Simulation summary

NbWMo2 [P4/mmm], neutral vacancy on the Nb sublattice, 32-atom cell
functional: r2SCAN+SOC
average DOS within approximately ±0.4 eV of the Fermi level: 0.612 states/eV per atom

MgTa3Fe8 [P3m1], neutral Fe vacancy (site 2 of 4), 36-atom cell
functional: r²SCAN
average DOS within approximately ±0.4 eV of the Fermi level: 0.735 states/eV per atom
spin polarisation near the Fermi level: 6.50 %
net μ_spin per cell: 45.23 μB
largest atomic spin magnetic moment: 2.642 μB

Ta6WMo5 [Immm], (001) surface, 13.5 Å film
functional: HSE
remark: doubtful: it includes the strain energy of another functional's geometry
E_surf: 3.0 J/m^2

Li2TlI2Cl [I-42m]
functional: HSE
remark: doubtful: the cell and its end members may not have kept one structure
ΔE_mix vs. P-4m2 Li2TlI3 and P-4m2 Li2TlCl3: 24.51 meV atom⁻¹

Hf2Ti3N4 [P-3m1], Zr-on-Ti substitution (3-fold site), 1 in 12
functional: GGA-PBEsol
average DOS within approximately ±0.4 eV of the Fermi level: 0.494 states/eV per atom

TiTaW2 [P4mm], neutral interstitial H atom, 32-atom cell
functional: r²SCAN
average DOS within approximately ±0.4 eV of the Fermi level: 0.986 states/eV per atom

SmBi2O4Br [P4/mmm]
functional: HISS
largest atomic spin magnetic moment: 4.952 μB

MgNbZn2 [P4/mmm], (110) slab, 6.2 Å film
functional: r²SCAN
E_surf: 1.5 J/m^2

Ta5Nb6Pd [Immm], (001) surface, 20.6 Å film
functional: r²SCAN
WF: 4.6 eV

MgZn3La4Sn4 [C2/m]
functional: r²SCAN
volume: 27 Å3/atom

CrPd4 [I4/m]
functional: mBEEF
remark: not the ground state
average DOS within approximately ±0.4 eV of the Fermi level: 1.076 states/eV per atom
spin polarisation near the Fermi level: 51.68 %
largest atomic spin magnetic moment: 3.528 μB

Ba3Pt4Sn4 [I-42m], La-on-Ba substitution, 1 in 9
functional: r²SCAN
a: 8.509 Å
unit-cell parameter c: 8.268 Å
mean dopant-site bond length (CN = 8): 3.301 Å
ΔV/V (per-atom volumes): -0.930 %

LaIrAl [Pnma], neutral Al-on-La antisite, 24-atom cell, from the pure elements
functional: r2SCAN+SOC
remark: doubtful: it includes the strain energy of another functional's geometry
defect formation enthalpy ΔH_f: 1.2 eV

chalcopyrite AgInTe2
functional: r²SCAN
volume: 34 Å3/atom
measured: volume = 33.02 Å³/atom (diffraction)

HfTi3Cu2 [P4mm], neutral Hf-on-Cu antisite (13-fold site), 24-atom cell
functional: r²SCAN
average DOS within approximately ±0.4 eV of the Fermi level: 0.851 states/eV per atom

ScAl2B3N6 [Cm], neutral vacancy on the B sublattice (site 2 of 3), 36-atom cell
functional: OFR2
calculated largest eigenvalue gap in the neighborhood of the Fermi level: 1.616 eV
calculated energy separation between the highest filled and lowest empty states: 0.894 eV